* In8PdCe2 (P4/mmm), under uniaxial strain of -3% in the [100] direction: PBEsol max. atomic spin moment ms 0.485 μ_B, strain energy per atom 7.441 meV per atom, σ (uniaxial, tension positive) -3.188 GPa
* rock-salt BiNp: MS-PBEl max. atomic spin moment ms 3.831 μ_B; vs measured: ordered moment = 2.48 μB (for Np, neutron diffraction)